Calculated properties

formula & symmetry & system & functional & remark & result & experiment \\
\hline
RuB (ruthenium monoboride) & P6$_3$/mmc, no. 194 & (10$\bar{1}$0) face, 4.9 Å thin film & r²SCAN & - & mean nearest-neighbor separation 2.108 Å; geometric slab thickness excluding atomic radii 3.667 Å; separation of the closest pair of atoms 2.103 Å & - \\
MnZnSnSe$_4$ & Imma, no. 74 & neutral Zn vacancy, supercell size: 28 atoms & GGA-PBEsol & - & density of electronic states g(E) within roughly 0.4 eV on either side of the Fermi level 0.406 states/eV per atom; spin polarisation in the vicinity of the Fermi level 7.07 %; total magnetic moment per cell 12.16 μ_B; largest local magnetic moment (spin contribution) 3.424 μ_B & - \\
Ni4Zn & I4/m & (101) surface, 8.9 Å film & GGA-PBEsol & - & density of electronic states g(E) within roughly 0.2 eV on either side of the Fermi level 1.436 states/eV per atom; spin polarisation in the vicinity of the Fermi level -63.08 %; largest local magnetic moment (spin contribution) 0.554 μ_B & - \\
Mg$_3$Y$_3$Au$_2$Ga & P$\bar{6}$2m, no. 189 & (10$\bar{1}$0) face, 19.7 Å thin film & r2SCAN+SOC & doubtful: it includes the strain energy of another functional's geometry & surface energy γ 1.34 J m⁻² & - \\
Cu3NiTe4 & P-43m & - & MACE-MPA-0 (machine-learned potential) & - & Hill-averaged shear modulus G$_H$ 9.81 GPa; Hill-averaged Young's modulus 24.92 GPa; elastic constant C$_{11}$ 27.88 GPa; elastic constant C$_{12}$ 13.09 GPa; elastic constant C$_{44}$ 11.86 GPa; VRH Poisson's ratio 0.270 & - \\
In$_2$GaSe$_3$ & C2/m, no. 12 & Si-for-Ga substitution, 1/6 substitution & optB88-vdW & doubtful: it includes the strain energy of another functional's geometry & substitutional energy 1.50 eV & - \\
ordered In$_{0.5}$Ga$_{0.5}$P$_{0.375}$As$_{0.625}$ & Pm, no. 6 & neutral Ga vacancy (site 3 of 4), relative to the pure elements, supercell of 32 atoms & r2SCAN+D3(BJ)-ATM+SOC & doubtful: it includes the strain energy of another functional's geometry & formation enthalpy 4.12 eV & - \\
Mg$_3$ScPt$_{12}$ & P4/mmm, no. 123 & neutral Pt vacancy (site 2 of 5), relative to the pure elements, supercell of 32 atoms & SevenNet-l3i5 (machine-learned potential) & - & formation enthalpy 1.55 eV & - \\
Mg$_2$RuCoSb$_2$ & C2/c, no. 15 & Fe-for-Co substitution, 1/4 substitution & r²SCAN & - & density of electronic states g(E) within roughly 0.4 eV on either side of the Fermi level 0.470 states/eV per atom; spin polarisation in the vicinity of the Fermi level 1.54 %; total magnetic moment per cell 5.499 μ_B; largest local magnetic moment (spin contribution) 2.883 μ_B & - \\
BeP$_2$ (beryllium diphosphide) & C2/c, no. 15 & Pb-for-P substitution (site 1 of 5), 1/16 substitution & HSE & doubtful: it includes the strain energy of another functional's geometry & substitutional energy 2.91 eV & - \\
Lu$_8$CNO$_6$ & Fm$\bar{3}$m, no. 225 & - & HSE & - & polycrystalline longitudinal sound velocity 5.159 km s⁻¹; v$_t$ (polycrystal) 3.116 km s⁻¹; Debye temperature from elastic wave velocities 434.4 K & - \\
LaAlO3 & C2/c & - & SevenNet-l3i5 (machine-learned potential) & - & volume per atom 14.7 Å³/atom & LaAlO3 (Pm-3m): volume 11.08 Å³/atom (diffraction) \\
Ra$_2$GeO$_4$ & I4/mmm, no. 139 & (001) face, 20.0 Å thin film & HSE12s & - & E$_{vac}$ − E$_{VBM}$ 3.76 eV & - \\
Ta2N & P-31m & Ag substituting for Ta, 1 in 18 & HLE17 & - & density of electronic states g(E) within roughly 0.4 eV on either side of the Fermi level 0.393 states/eV per atom & - \\
CsMgAgS$_2$ & Cmme, no. 67 & neutral Mg on the Ag site, relative to the pure elements, supercell of 30 atoms & HSE & doubtful: it includes the strain energy of another functional's geometry & formation enthalpy 0.64 eV & - \\
CaAg$_6$Ga$_4$ & P$\bar{6}$m2, no. 187 & Pt-for-Ag substitution (10-fold site), 1/18 substitution & GGA-PBEsol & - & density of electronic states g(E) within roughly 0.4 eV on either side of the Fermi level 0.366 states/eV per atom & - \\